Crystal, Space group, System, measured, Theory, Result
SrZnPF, P4/nmm, -, volume 18.31 Å³/atom (diffraction), DFT-r2SCAN, volume per atom 18 A^3/atom
plumbic oxide, No. 166, -, PbO2 (P42/mnm): volume 13.88 Å³/atom (diffraction), r2SCAN+rVV10, volume per atom 13 A^3/atom
BaAgO2(NO3), C2221, -, -, r2SCAN+rVV10, volumetric mass density 4.68 g cm⁻³; energy above the lowest-energy combination of other phases 59 meV/atom; cohesive energy (E_coh) 4.18 eV per atom
L11 CoPt, -, -, CoPt (P4/mmm): volume 13.34 Å³/atom (diffraction), DFT-PBE, volume per atom 14 A^3/atom
sodium barium nickel oxide (Na₂BaNiO₄), No. 121, -, -, r2SCAN+U, heat of formation -1.6 eV per atom
BaSiS3, P212121, start: r²SCAN, -, GW (G0W0 from r2SCAN), calculated energy band gap 4.9 eV
niobium(II) oxide, No. 187, -, -, DFT-PBE, shear modulus 82.7 GPa; E 223 GPa
silver fluoride (Ag₃F₁₄), No. 87, -, -, DFT-PBE, volume per atom 18 A^3/atom
potassium iridium antimonide (KIr₂Sb₂), No. 139, -, -, DFT-r2SCAN, volumetric mass density 8.74 g cm⁻³; energy above the lowest-energy combination of other phases 5 meV/atom; cohesive energy (E_coh) 4.40 eV per atom; electronic density of states at the Fermi level N(EF) 0.32 per eV per atom
SrCa₂CdPb₂ intermetallic, No. 164, -, -, DFT-r2SCAN, heat of formation -0.6 eV per atom
Ba₂MnTeO₆, No. 225, transition: Néel, -, "r2SCAN linear response, mean field", mean-field Néel temperature T_N from linear-response theory 110 K
Th₂Ta₂Fe₁₅ intermetallic, No. 166, -, -, DFT-r2SCAN, heat of formation 0.0 eV per atom
PrMg₂PdSn intermetallic, No. 139, -, -, isotropic Eliashberg theory in PBEsol, Tc (isotropic Migdal–Eliashberg) 0.0 K
CsNb4O6, P4/mmm, -, -, DFT-r2SCAN, calculated energy band gap 0.0 eV
strontium gold fluoride (SrAuF), No. 129, -, -, PBE0, calculated smallest direct gap 1.44 eV; volumetric mass density 7.94 g cm⁻³; energy above the lowest-energy combination of other phases 103 meV/atom
Pb₂BiO₂(AsO₄), No. 36, -, -, DFT-r2SCAN, volume per atom 17 A^3/atom